Computed values

At the r2SCAN level, the iron titanium sulfide FeTi2S4 (space group No. 227) shows a heat of formation of -1.29 eV/atom. At the PBEsol level, ScRhPdPb (space group I-4m2) shows a heat of formation of -0.60 eV/atom. According to r2SCAN, the titanium indium nitride Ti2InN (space group No. 194) has a heat of formation of -1.21 eV/atom. At the PBEsol level, the zirconium boride ZrB12 (space group No. 225) shows a heat of formation of -0.23 eV/atom. At the PBE level, the yttrium zirconium germanide YZrGe2 (space group No. 38) shows a heat of formation of -0.82 eV/atom. According to r²SCAN+rVV10, Li4HgP2 (space group R-3m) has a heat of formation of -0.60 eV/atom. At the r2SCAN level, CaCuZnP2 (space group P3m1) shows a heat of formation of -0.69 eV/atom. At the r²SCAN+rVV10 level, the cesium thallium fluoride CsTlF2 (space group No. 166) shows a heat of formation of -2.36 eV/atom. According to r2SCAN, the calcium lead germanide Ca3Pb4Ge (space group No. 140) has a heat of formation of -0.44 eV/atom. According to r2SCAN, intermetallic Ba2Au5Al5 (space group No. 38) has a heat of formation of -0.69 eV/atom. At the r2SCAN level, intermetallic MgPtSn (space group No. 166) shows a heat of formation of -0.67 eV/atom. At the r²SCAN+rVV10 level, F1 N1 Zn2 (space group No. 26) shows a heat of formation of -1.02 eV/atom. According to r²SCAN+rVV10, tetragonal WSi2 (space group I4/mmm) has a heat of formation of -0.33 eV/atom. As measured, it has a formation enthalpy of -22.4 kcal/mol, or -0.324 eV/atom (tetragonal). At the r²SCAN+rVV10 level, 3R-MoSe2 shows a heat of formation of -0.75 eV/atom. When MoSe2 (P63/mmc) is measured, the formation enthalpy is -234.2 kJ/mol (powder, 298.15 K, fluorine-combustion calorimetry). According to r²SCAN+rVV10, Br2 S1 Si2 (space group No. 12) has a heat of formation of -0.60 eV/atom. At the r2SCAN level, the potassium lithium molybdenum oxide KLiMoO4 (space group No. 9) shows a heat of formation of -2.30 eV/atom. At the r2SCAN level, intermetallic Fe7Ir (space group No. 229) shows a heat of formation of -0.10 eV/atom. According to r2SCAN, Sc4SnCN2 (space group P3m1) has a heat of formation of -1.42 eV/atom. At the HSE06+D3 level, F3 Sb1 (space group No. 15) shows a heat of formation of -2.31 eV/atom. Measurements on F3 Sb1 (orthorhombic, Ama2) find a formation enthalpy of -915.5 kJ/mol (298 K). According to r2SCAN, LiAg(SO4)2 (space group P21/c) has a heat of formation of -1.27 eV/atom. At the r2SCAN level, the zinc beryllium fluoride ZnBeF4 (space group No. 63) shows a heat of formation of -3.01 eV/atom. According to r2SCAN, W9Al2Si (space group Immm) has a heat of formation of 0.15 eV/atom. According to r2SCAN, the aluminum rhodium oxide AlRhO3 (space group No. 194) has a heat of formation of -2.08 eV/atom. At the r2SCAN level, Pt2MnAl (space group Fm-3m) shows a heat of formation of -0.86 eV/atom.